Computed values

Q: What does revPBE+D3 give for InGdBa2Se5 (#36)?
A: The computed band gap is 1.2 eV.
Experiment gives it a band gap of 2.24 eV (diffuse reflectance).

Task: estimate the DFT-r2SCAN result for Pb5Ge3O11 (#143).
Answer: computed band gap 2.8 eV
In the lab, it shows a band gap of 3.2 eV (single crystal, approximate).

Task: estimate the HSEsol result for CrNaSi2O6 (#15).
Answer: computed band gap 4.8 eV

Q: What does DFT-HSE06 give for K2Ce(PO4)2 (I41/amd)?
A: The computed band gap is 3.3 eV.
Measurements on K2Ce(PO4)2 (P21/c) find a band gap of 2.46 eV (optical absorption).

Q: What does PBE0 give for paramelaconite (Cu4O3)?
A: The computed band gap is 3.2 eV.
Experimentally, Cu4O3 (I41/amd) has a band gap of 1.5 eV (film, optical absorption).

Q: What does an optimally tuned hybrid with spin-orbit coupling give for delafossite AgInO2 (R-3m) (on the r2SCAN structure)?
A: The computed band gap is 2.5 eV.
As measured, it has a band gap of 2.0 eV.

Task: estimate the B3LYP result for InNd4SbS9 (#96) (on the r2SCAN structure) (remark: 4f levels left out).
Answer: computed band gap 3.5 eV
In the lab, InNd4SbS9 (tetragonal) shows a band gap of 2.12 eV.

Task: estimate the r²SCAN+U result for Sr2(VO)3(SeO3)5 (Pnma).
Answer: computed band gap 2.4 eV

Q: What does r²SCANh give for α-Al2SrO4?
A: The computed band gap is 5.8 eV.
Experiment gives it an optical gap of 6.5 eV (onset of fundamental absorption in VUV spectra).

Q: What does r²SCAN+D4 give for Sn2Na3ClF6 (#167)?
A: The computed band gap is 3.6 eV.
When it is measured, the optical gap is 3.88 eV (UV-vis-NIR diffuse reflectance edge).

Task: estimate the r²SCAN0 result for beta-MnS (F-43m).
Answer: computed band gap 4.6 eV

Task: estimate the evGW0 result for wurtzite BeO (on the r2SCAN structure).
Answer: computed band gap 11.5 eV
As measured, it has a band gap of 10.63 eV (wurtzite, 77 K, direct).